| Formula | Symmetry | Method | Bulk modulus [GPa] | observed |
|---|---|---|---|---|
| ScTi3V4Mo4B8C4 | Amm2, orthorhombic | GGA-PBEsol | 279 | - |
| Na4AlSi7ON11 | P3_1, trigonal | r²SCAN | 190 | - |
| Ca2Mg2Hf3ZrO12 | P4_1, tetragonal | r²SCAN | 184 | - |
| PbGeO4 | Pbcn, orthorhombic | r²SCAN | 179 | - |
| X2-Y2SiO5 | - | r²SCAN | 99 | bulk modulus = 108 GPa (polycrystal, impulse excitation) |
| ScTaNi2Al2 | Cmc2_1, orthorhombic | r²SCAN | 154 | - |
| TaMoC | Pnma | r²SCAN | 288 | - |
| YPaC2 | I4_1/amd, tetragonal | r²SCAN | 155 | - |
| Ca2PbTiO6 | R3 | r²SCAN | 131 | - |
| LaY2BiTa2O12 | C2/c, monoclinic | r²SCAN | 142 | - |
| CsLaO2 | R-3m | r²SCAN | 71 | - |
| Cu2Mg11S12 | R-3m | r²SCAN | 82 | - |